{"compound": "(10-10)-oriented wurtzite magnesium telluride surface", "space_group": "P6_3mc, hexagonal", "system": "12.0 Å film", "method": "HSE06@PBE", "electron affinity (EA) [eV]": 3.12}
{"compound": "AuGa2", "system": "(111) thin film, about 14 Å thick, with Sb for the outermost Ga", "method": "PW91", "density of states within about 0.2 eV of the Fermi energy [states/eV per atom]": 0.353}
{"compound": "AsCrLaS", "space_group": "P4/nmm, tetragonal", "method": "DFT-PBEsol", "density of states within about 0.4 eV of the Fermi energy [states/eV per atom]": 0.296, "maximum site-projected spin moment [Bohr magnetons]": 2.821}
{"compound": "BaSeS", "space_group": "Cc", "method": "PET-MAD-S 1.6 (machine-learned potential)", "formation energy [eV per atom]": -1.66}
{"compound": "LaNiSnH2", "space_group": "P63/mmc", "system": "(11-20) surface, 6.7 Å film", "method": "DFT (r2SCAN)", "surface formation energy [J/m2]": 1.25}
{"compound": "AlNbO8ScTa", "space_group": "Cm, monoclinic", "method": "DFT-PBEsol", "remark": "doubtful", "harmonic mean of the directional hole effective masses [mₑ]": 5.438}
{"compound": "ullmannite-type PdSSb", "space_group": "P2_13, cubic", "system": "Pb_Sb center, 1 in 8", "method": "PET-OMAD-S (machine-learned potential)", "substitution energy [eV]": 0.03}
{"compound": "cotunnite (PbCl2)", "space_group": "Pnma", "system": "Sb substituting for Pb, 12.5% Sb", "method": "DFT-PBE", "net μ_spin per cell [Bohr magnetons]": 1, "maximum site-projected spin moment [Bohr magnetons]": 0.287}
{"compound": "cadmium hafnate (CdHfO3)", "space_group": "R3c, rhombohedral", "method": "DFT (r2SCAN)", "atomic volume [A^3/atom]": 12.8}
{"compound": "MoO3-II", "space_group": "P21/m", "system": "sheet, 1 layer", "method": "HSE06@PBE", "ionization energy [eV]": 9.57, "measured": "MoO3 (Pnma): ionisation energy 9.5 eV"}
{"compound": "alpha-cristobalite germania", "space_group": "P4_12_12, tetragonal", "method": "DFT-PBE", "atomic volume [A^3/atom]": 15.7, "measured": "GeO2 (P42/mnm): volume 9.23 Å³/atom (diffraction)"}
{"compound": "Ca2Co2O5", "space_group": "Pbam, orthorhombic", "method": "DFT-PBEsol", "a [Å]": 5.253, "b-axis lattice constant [Å]": 10.08, "c-axis lattice parameter [Å]": 3.663}
{"compound": "AsIn3P2", "space_group": "P3m1, trigonal", "method": "DFT-PBEsol", "atomic volume [A^3/atom]": 26.3}
{"compound": "berndtite (tin(IV) sulfide)", "space_group": "P-3m1, trigonal", "system": "nanosheet, 1 layer", "method": "DFT (LDA)", "cleavage energy Ecl [J/m2]": 0.18}
{"compound": "SbNbTe4", "space_group": "Pmn21", "system": "sheet, 1 layer", "method": "PBE+D3(BJ)", "formation energy [eV per atom]": -0.02}
{"compound": "zinc-blende GaP", "space_group": "F-43m", "system": "(110) surface, 9.7 Å film", "method": "PBE0@PBE", "ionization energy [eV]": 6.11, "measured": "ionisation energy 6.01 eV ((110) face)"}
{"compound": "(001)-oriented MoSi6W2 surface", "space_group": "C222, orthorhombic", "system": "13.2 Å film", "method": "DFT (r2SCAN)", "surface formation energy [J/m2]": 2.10}
{"compound": "Al2NiRu", "space_group": "P4/mmm, tetragonal", "system": "Cu_Ru center, 1 in 8", "method": "WC", "density of states within about 0.4 eV of the Fermi energy [states/eV per atom]": 0.370}
{"compound": "(110)-oriented thortveitite-type yttrium pyrosilicate surface", "system": "10.8 Å film", "method": "HSE06@PBE", "ionization energy [eV]": 7.63}
{"compound": "ordered CdS0.5Se0.5", "space_group": "P3m1, trigonal", "system": "neutral V_S center (site 3 of 3), 36-atom cell, from the pure elements", "method": "DFT (r2SCAN)", "defect formation energy [eV]": 3.08}
{"compound": "B2 ScAg", "space_group": "Pm-3m", "system": "(110) surface, 12.0 Å film", "method": "DFT-PBE", "density of states within about 0.2 eV of the Fermi energy [states/eV per atom]": 0.952}
{"compound": "gallium(II) sulfide (GaS)", "space_group": "R-3m, rhombohedral", "system": "nanosheet, 3 layers", "method": "rVV10", "cleavage energy Ecl [J/m2]": 0.32}
{"compound": "ordered Sc0.75Al0.25N", "space_group": "C2/m, monoclinic", "system": "neutral V_N center (next to 1 Al and 5 Sc), 32-atom cell, from the pure elements", "method": "DFT-PBEsol", "defect formation energy [eV]": 3.55}
{"compound": "PtS2Se2Ti", "space_group": "P-3m1, trigonal", "system": "P_S center, 1 in 8", "method": "MACE-MPA-0 (machine-learned potential)", "remark": "doubtful: it includes the strain energy of another functional's geometry", "substitution energy [eV]": 1.43}
{"compound": "Cd3MgO6Zn2", "space_group": "P3m1, trigonal", "system": "neutral V_O center (site 5 of 6), 36-atom cell, from the pure elements", "method": "DFT (r2SCAN)", "defect formation energy [eV]": 2.16}
{"compound": "NbTa2Te6", "space_group": "C2/m, monoclinic", "method": "r²SCAN+rVV10", "remark": "doubtful: it includes the strain energy of another functional's geometry", "formation energy [eV per atom]": -0.46}
{"compound": "PtTe", "space_group": "R-3m", "system": "under -1% of biaxial strain in the (0001) plane", "method": "DFT-PBE", "a [Å]": 3.926, "c-axis lattice parameter [Å]": 21.14, "measured": "unstrained PtTe (R-3m): a = 3.953, c = 19.794 Å (single crystal, 200 K, single-crystal X-ray diffraction)"}
{"compound": "P3Ru3Sc2Zr", "space_group": "Amm2, orthorhombic", "method": "DFT (LDA)", "density of states within about 0.4 eV of the Fermi energy [states/eV per atom]": 0.455}
{"compound": "WGeSi", "space_group": "I4mm", "method": "PW91", "density of states within about 0.4 eV of the Fermi energy [states/eV per atom]": 0.192}
{"compound": "Mg4Zn3CdTe8", "space_group": "R3m", "method": "PET-OMat-S (machine-learned potential)", "bulk modulus K [GPa]": 36}
{"compound": "Zr3CN", "system": "(0001) film, about 10 Å thick, with O for the outermost C", "method": "DFT-PBEsol", "average nearest-neighbour interatomic distance [Å]": 2.190, "z_max − z_min of the atomic positions [Å]": 9.553, "nearest-neighbor distance between a substituted site and the rest of the film [Å]": 2.082}
{"compound": "orthorhombic germanium monosulfide", "method": "DFT (LDA)", "calculated direct band gap [eV]": 1.243, "measured": "smallest direct gap 1.6 eV (single crystal, room-temperature absorption)"}